At the r²SCAN level, C1 N3 Ti4 in Cmmm, no. 65 (-0.8% [010] uniaxial strain) shows a unit cell dimension a of 6.038 Å, a cell parameter along the b axis of 8.463 Å, a unit-cell edge length c of 3.015 Å, a D_calc of 5.291 g cm⁻³, a mean nearest-neighbor separation of 2.111 Å and a d_min(Ti–first shell) of 2.097 Å.

At the r²SCAN level, Bi1 Cd1 K1 Na1 Sb1 Zn1 in P3m1, no. 156 shows a unit cell dimension a of 4.729 Å, a unit-cell edge length c of 9.290 Å, a D_calc of 5.266 g cm⁻³ and a mean nearest-neighbor separation of 2.978 Å.

According to r²SCAN, Ge4S2SeTe in P4/mmm has a unit cell dimension a of 3.978 Å, a unit-cell edge length c of 11.22 Å, a D_calc of 5.250 g cm⁻³ and a mean nearest-neighbor separation of 2.760 Å.

At the HSE06 level, Br4 Hg1 Li2 in Fmm2, no. 42 shows a unit cell dimension a of 8.489 Å, a cell parameter along the b axis of 8.490 Å, a unit-cell edge length c of 11.78 Å, a D_calc of 4.178 g cm⁻³ and a mean nearest-neighbor separation of 2.559 Å.

According to r²SCAN, Cu4 Ti3 in I4/mmm, no. 139 has a unit cell dimension a of 3.116 Å, a unit-cell edge length c of 19.82 Å, a D_calc of 6.866 g cm⁻³, a mean nearest-neighbor separation of 2.576 Å, a d_min(Ti–first shell) of 2.611 Å and a maximum first-shell Ti–neighbour separation r_max of 3.145 Å. As measured, it has a = 3.126 Å (Cu4 Ti3 type).

At the r²SCAN level, Al5 Ni2 Ti1 in P2/m, no. 10 shows a unit cell dimension a of 4.588 Å, a cell parameter along the b axis of 5.570 Å, a unit-cell edge length c of 4.623 Å, a D_calc of 4.450 g cm⁻³, a mean nearest-neighbor separation of 2.680 Å and a lattice parameter β (conventional cell) of 108.5 degrees.

At the r²SCAN level, alpha-PbO2-type SnO2 in Pbcn, no. 60 shows a unit cell dimension a of 4.739 Å, a cell parameter along the b axis of 5.753 Å, a unit-cell edge length c of 5.248 Å, a D_calc of 6.996 g cm⁻³, a mean nearest-neighbor separation of 2.038 Å and a d_min(Sn–first shell) of 2.038 Å. As measured, it has a = 4.714, b = 5.727, c = 5.214 Å (powder, X-ray diffraction, on the paper's own axes). As measured, SnO2 (tetragonal, P42/mnm) has a density of 6.9 g/cm³.

At the HSE06 level, MgTe in Fm-3m shows a unit cell dimension a of 5.924 Å, a D_calc of 4.852 g cm⁻³, a mean nearest-neighbor separation of 2.962 Å, a d_min(Te–first shell) of 2.962 Å and a maximum first-shell Te–neighbour separation r_max of 2.962 Å. As measured, MgTe (wurtzite, P63mc) has a density of 3.85 g/cm³.

At the r²SCAN level, Cd5 Se6 Te2 Zn3 in R3m, no. 160 shows a unit cell dimension a of 4.274 Å, a unit-cell edge length c of 84.86 Å, a D_calc of 5.518 g cm⁻³ and a mean nearest-neighbor separation of 2.592 Å.

According to PBEsol, Cr1 Fe2 Ru1 in I4/mmm, no. 139 (remark: doubtful) has a unit cell dimension a of 3.542 Å, a unit-cell edge length c of 7.206 Å, a D_calc of 9.726 g cm⁻³, a mean nearest-neighbor separation of 2.505 Å and a minimum nearest-neighbour distance for Ru of 2.505 Å.

At the r²SCAN level, Al4 Hf4 Ir4 Mn2 Ni1 Pt1 in I-42m, no. 121 shows a unit cell dimension a of 6.183 Å, a unit-cell edge length c of 12.56 Å, a D_calc of 13.52 g cm⁻³ and a mean nearest-neighbor separation of 2.668 Å.

According to r²SCAN, Mo3Pt5 in Pmm2 has a unit cell dimension a of 3.948 Å, a cell parameter along the b axis of 5.500 Å, a unit-cell edge length c of 5.643 Å, a D_calc of 17.12 g cm⁻³, a mean nearest-neighbor separation of 2.665 Å and a d_min(Pt–first shell) of 2.694 Å.

According to r²SCAN+rVV10, B1 Ga1 N1 Sb1 in P3m1, no. 156 (under 4.5 GPa) has a unit cell dimension a of 3.211 Å, a unit-cell edge length c of 19.65 Å, a D_calc of 6.143 g cm⁻³, a mean nearest-neighbor separation of 1.976 Å, a d_min(Ga–first shell) of 1.896 Å and a maximum first-shell Ga–neighbour separation r_max of 3.417 Å.

At the PBEsol level, Co1 Cu1 Ti4 in P4/mmm, no. 123 (+0.5% biaxial strain parallel to (110)) shows a unit cell dimension a of 2.927 Å, a unit-cell edge length c of 10.07 Å, a D_calc of 6.043 g cm⁻³, a mean nearest-neighbor separation of 2.607 Å, a d_min(Co–first shell) of 2.541 Å and a maximum first-shell Co–neighbour separation r_max of 2.558 Å.

According to HSE06, Cu2CdSiSe2Te2 in C2 (-1% uniaxial strain along [001]) has a unit cell dimension a of 12.80 Å, a cell parameter along the b axis of 5.983 Å, a unit-cell edge length c of 5.886 Å, a D_calc of 5.588 g cm⁻³, a mean nearest-neighbor separation of 2.443 Å and a d_min(Te–first shell) of 2.523 Å.

At the r²SCAN level, Ba1 Ca1 O2 in P4/mmm, no. 123 shows a unit cell dimension a of 3.714 Å, a unit-cell edge length c of 5.233 Å, a D_calc of 4.819 g cm⁻³ and a mean nearest-neighbor separation of 2.616 Å.